First-principles data

| crystal | symmetry | system | theory | remark | result | measured |
|---|---|---|---|---|---|---|
| löllingite (iron diarsenide) | - | - | LDA | - | theoretical band gap 0.19 eV | band gap = 0.2 eV (marcasite, single crystal, electrical resistivity) |
| Ge<sub>2</sub>As<sub>2</sub>STe<sub>4</sub> | Cm | lattice parameters set to Ge<sub>2</sub>Sb<sub>2</sub>STe<sub>4</sub> values | r2SCAN | - | mean distance to the nearest neighbour 2.570 Å | - |
| VTa<sub>3</sub>O<sub>10</sub> | Pm | under biaxial strain of +0.75% in the (100) plane | PET-MAD-S 1.6 (machine-learned potential) | - | volume 13.5 Å³/atom | - |
| WTi<sub>2</sub>N<sub>3</sub> | Immm | - | PBEsol | - | density 9.358 g/cm³; mean distance to the nearest neighbour 2.100 Å; lattice constant a 2.970 Å; lattice constant b 4.233 Å; lattice constant c 9.079 Å; mean distance from the W site to its 6 nearest neighbours 2.146 Å | - |
| manganese nickel nitride | P4/mmm | uniaxial [110] strain of +1% | PBEsol | - | lattice constant a 3.702 Å; lattice constant c 3.721 Å; density 7.733 g/cm³; mean distance to the nearest neighbour 2.003 Å; shortest distance from N to its first shell of neighbours 1.851 Å; longest distance from N to its first shell of neighbours 1.860 Å | - |
| MoWS<sub>4</sub> | R3m | - | PBE+D3(BJ) | - | hole mass (harmonic mean over directions) 0.660 m_e | - |
| MoCSi | I4mm | under biaxial strain of +0.8% in the (001) plane | PBEsol | - | density of states within about 0.2 eV of the Fermi level 0.406 states/eV per atom; mean Fermi velocity 4.670 10⁵ m/s; energy relative to the unstrained cell 1.682 meV/atom; mean in-plane stress, positive in tension 2.757 GPa | - |
| Al<sub>3</sub>In<sub>3</sub>Ni<sub>4</sub> | P2/m | uniaxial [100] strain of +2.4% | PBE | - | volume 16.3 Å³/atom | - |
| Sn<sub>2</sub>SrCaO<sub>6</sub> | P4/mmm | pressure: 1.5 GPa | AM05 | - | volume 13.4 Å³/atom | - |
| PdBr2 | - | sheet | PBEsol | - | mean distance to the nearest neighbour 2.601 Å; height between the outermost atoms 2.900 Å; lattice constant a 3.740 Å; mean distance from the Pd site to its 6 nearest neighbours 2.601 Å | - |
| AlBiO<sub>3</sub> | R-3c | - | vdW-DF-cx | - | volume 10.9 Å³/atom | - |
| TiSiC<sub>2</sub> | P3m1 | - | WC | - | theoretical band gap 1.08 eV | - |
| cubic titanium(IV) oxide | Fm-3m | - | r2SCAN | - | formation energy -3.10 eV/atom | TiO2 (phase not stated): formation enthalpy = -945.4 kJ/mol |
| Ti<sub>2</sub>SbAsTe<sub>5</sub> | P3m1 | - | rev-vdW-DF2 | - | volume 26.6 Å³/atom | - |
| Li2TaNbO6 | R-3 | +1.5% biaxial strain in the (0001) plane | PBE | - | hole mass (harmonic mean over directions) 1.799 m_e | - |
| Cd<sub>6</sub>S<sub>5</sub>Se | P3m1 | - | TASK | - | electron effective mass 0.20 m_e | - |
| Al2SeS | P-6m2 | - | LDA | - | electron effective mass 0.48 m_e | - |
| nickel | - | - | LDA | - | elastic constant C11 353.4 GPa; elastic constant C12 212.1 GPa; elastic constant C44 156.8 GPa; Poisson's ratio (Hill average) 0.308; longitudinal speed of sound in a polycrystal 6.520 km/s; transverse speed of sound in a polycrystal 3.432 km/s | C11 = 250 GPa (298 K), C12 = 150 GPa (fcc, single crystal, 300 K), C44 = 122 GPa (fcc, single crystal), Poisson's ratio = 0.3 (fcc, 298 K), longitudinal speed of sound = 5630 m/s (from measured elastic properties), transverse speed of sound = 3 km/s (isotropic) |
| chromium disilicide | P6<sub>4</sub>22 | uniaxial [0001] strain of -1.2% | optB88-vdW | - | electron effective mass 0.88 m_e | unstrained CrSi2 (C40, P6222): electron mass = 7 m_e (density-of-states, approximate) |
| GeSi<sub>3</sub>O<sub>8</sub> | Cmmm | under biaxial strain of -0.8% in the (001) plane | LDA | - | electron effective mass 0.50 m_e | - |
| silver(I) sulfide | P2<sub>1</sub>/m | - | WC | doubtful: it includes the strain energy of another functional's geometry | energy relative to the Cmcm structure 0.45 meV/atom | - |
| Rh<sub>5</sub>Y | P6/mmm | - | r2SCAN | - | density of states within about 0.2 eV of the Fermi level 1.128 states/eV per atom | - |
| Pb<sub>3</sub>CdSeTe<sub>3</sub> | P4/mmm | - | PBEsol | - | volume 30.7 Å³/atom | - |
| titanium monoboride | Pnma | under biaxial strain of +1% in the (001) plane | LDA | - | volume 10.3 Å³/atom | unstrained TiB (Pnma): volume = 10.67 Å³/atom (diffraction) |
| In2Ga2AlP5 | R3m | - | PBE+D3(BJ) | - | volume 22.5 Å³/atom | - |
| ScTaIn$_2$As$_2$ | F222 | (001)-plane biaxial strain: +0.75% | PW91 | - | density of states within about 0.2 eV of the Fermi level 0.536 states/eV per atom; energy relative to the unstrained cell 1.198 meV/atom; mean in-plane stress, positive in tension 1.242 GPa | - |
| copper diarsenate | C2 | - | PBE | not the ground state | theoretical band gap 0.00 eV | - |
| zirconium(IV) telluride | - | 2D slab, biaxial in-plane strain ε = +0.75% | rSCAN | - | density of states within about 0.2 eV of the Fermi level 0.269 states/eV per atom | - |
| In<sub>2</sub>Ag | R3m | uniaxial [11-20] strain of +0.75% | PBE | doubtful: the cells may differ in a second way, such as a distortion that only some of them made, so their differences needn't come from the stated change | lattice constant a 3.424 Å; lattice constant c 21.16 Å; density 7.817 g/cm³; mean distance to the nearest neighbour 2.919 Å; shortest distance from In to its first shell of neighbours 2.919 Å; longest distance from In to its first shell of neighbours 3.932 Å | - |
| Ti<sub>4</sub>HfS<sub>3</sub>Se<sub>7</sub> | P3m1 | +2.4% biaxial (0001) strain at constant perpendicular cell length | PBE+D3(BJ) | - | density of states within about 0.4 eV of the Fermi level 0.267 states/eV per atom; energy relative to the unstrained cell 9.232 meV/atom; mean in-plane stress, positive in tension 3.293 GPa | - |
| BiAuCl<sub>4</sub> | Cmmm | - | PBE0@PBE | - | theoretical band gap 2.68 eV | - |
| Ni<sub>2</sub>CoMn | Pmmm | +1.5% uniaxial deformation along [010], cell otherwise fixed | PBE | - | magnetic moment 1.55 μB/atom | - |